How well do first-principles methods describe Cs3Sc2Cl9 (R-3c)?

### Volume
| source | value | notes |
|---|---|---|
| r²SCAN+rVV10 | 29.2 Å³/atom | calculated |
| expt. | 30.13 Å³/atom | diffraction |
| expt. | 30.19 Å³/atom | diffraction |